Calculated properties

Within PBE+D3(BJ), W2Mo2S3Se5 (P3m1) (external pressure of 2 GPa) (remark: without LO-TO splitting) is found to have a highest zone-center phonon of 441 cm⁻¹.
CsCl-type CoSi (Pm-3m) was studied in LDA (remark: doubtful), where its magnetic moment equals 0.14 μB per atom.
Within PBE, BaSr2Ti2SnO9 (P3m1) (under biaxial strain of +1% in the (11-20) plane) (remark: doubtful) is found to have an electron effective mass of 1.34 electron masses.
zincblende BP (+3% uniaxial deformation along [111]) was studied in PBE (remark: without LO-TO splitting), where its highest zone-center phonon equals 792 cm⁻¹. As measured, unstrained BP (zinc blende, F-43m) has a highest zone-centre phonon of 794 cm⁻¹ (300 K, Raman scattering).
K5Cl4I (R-3m) (external pressure of 2 GPa) was studied in PET-OMat-S (machine-learned potential), where its volume equals 31.5 Å³ per atom.
NaAgS (Pnma) (at 8 GPa) was studied in HSE06+D3(BJ), where its computed band gap equals 1.29 eV.
Within MACE-MPA-0 (machine-learned potential), ScGa2AlO6 (scandium gallium aluminum oxide) (Cm) is found to have a bulk modulus of 152 GPa.
SnSi4C5 (P3m1) was studied in GFN1-xTB (tight binding), where its volume equals 11.7 Å³ per atom.
Within vdW-DF-cx, rock-salt YSe (Fm-3m) (at 4 GPa) is found to have a volume of 22.5 Å³ per atom. Experiment gives YSe (Fm-3m) at ambient pressure a volume of 23.19 Å³/atom (diffraction).
Y2NiMnO6 (yttrium nickel manganese oxide) (P-6m2) was studied in r2SCAN (remark: doubtful: it includes the strain energy of another functional's geometry), where its formation energy equals -2.73 eV per atom.
HfVTiN3 (hafnium vanadium titanium nitride) (P-3m1) (P-3m1 ordered phase, 0% dissimilar pairs) was studied in PBEsol, where its density of states within about 0.4 eV of the Fermi level equals 0.501 states/eV per atom and its energy relative to the P3m1 order equals 4.015 meV/atom.
Ga7PAs6 (R3) was studied in r2SCAN+D3(BJ), where its formation energy equals -0.46 eV per atom.
the Zn-Cd compound ZnCd (Fd-3m) was studied in PBE, where its density of states within about 0.2 eV of the Fermi level equals 0.344 states/eV per atom and its mean Fermi velocity equals 15.97 10⁵ m/s.
Within PBE, Ga2Al3As5 (gallium aluminum arsenide) (R3m) (with the lattice vectors of In2Al3As5) (remark: doubtful: the gap is so narrow that the bands may be inverted) is found to have an electron effective mass of 0.02 electron masses.
Sr2RuSnO6 (I4/m) (+1.6% uniaxial strain along [001]) was studied in PBE, where its magnetic moment equals 0.20 μB per atom.
Within PBEsol, ZnSnN2 (zinc tin nitride) (R3m) is found to have a lowest optical phonon at the zone centre (negative if imaginary) of 91.63 cm⁻¹.
Within PBEsol, LaFeO3 (lanthanum iron oxide) (Pnma) (under biaxial strain of +0.75% in the (010) plane) is found to have a density of states within about 0.4 eV of the Fermi level of 0.539 states/eV per atom, a spin polarisation near the Fermi level of -61.42 %, a largest spin moment on one atom of 2.572 μB and a mean in-plane stress, positive in tension of 2.399 GPa. When unstrained LaFeO3 (Pnma) is measured, the ordered moment is 3.77 μB (powder, for Fe, time-of-flight neutron diffraction).
Within r2SCAN, PbPdS2 (lead palladium sulfide) (Imma) is found to have a formation energy of -0.51 eV per atom.
Sr2HfTiO6 (strontium hafnium titanium oxide) (P4/mcc) was studied in PBE, where its formation energy equals -3.27 eV per atom.
Within SCAN, Ca3SnSe4 (calcium tin selenide) (Pmmm) is found to have a computed band gap of 1.29 eV.
PbGe3 (lead germanide) (C2/m) was studied in r2SCAN (remark: doubtful: it includes the strain energy of another functional's geometry), where its formation energy equals 0.18 eV per atom.
Within HSE06, a 2D sheet of Cr3Se4 (chromium selenide) (uniaxially strained by +2% along a shortest lattice vector) is found to have a magnetic moment of 1.43 μB per atom.
Within MACE-MPA-0 (machine-learned potential), VGe2Sb (R3m) is found to have a formation energy of 0.19 eV per atom.
BaSrZr2O6 (barium strontium zirconium oxide) (P4/mmm) (+2.4% uniaxial deformation along [001]) was studied in r2SCAN, where its mean transverse strain equals -0.456 %.
MgTi2P2O10 (P21/c) ([010], [100] shear strain component = +1.5%) was studied in PBEsol, where its mean distance to the nearest neighbour equals 1.627 Å, its shortest distance from P to its first shell of neighbours equals 1.534 Å and its longest distance from P to its first shell of neighbours equals 1.548 Å.
Within PBE+U, Ba4CrW2O12 (barium chromium tungsten oxide) (R-3m) is found to have a formation energy of -2.76 eV per atom.
Within r2SCAN, a 2D sheet of GaSbSeTe2 (remark: doubtful) is found to have an electron affinity of 5.00 eV.
Within rSCAN, AgCuPdSn (F-43m) is found to have a density of states within about 0.2 eV of the Fermi level of 0.303 states/eV per atom and a mean Fermi velocity of 11.09 10⁵ m/s.
Within PBEsol, CaMn2S3 (calcium manganese sulfide) (P-3m1) is found to have a formation energy of -0.95 eV per atom.
Within SevenNet-0 (machine-learned potential), ScInO3 (scandium indium oxide) (R32) is found to have a formation energy of -2.56 eV per atom.
TaVO4 (tantalum vanadium oxide) (Cmmm) was studied in PBEsol, where its volume equals 10.9 Å³ per atom.
A 2D sheet of GaTe (gallium telluride) was studied in HSE06, where its electron affinity equals 3.46 eV.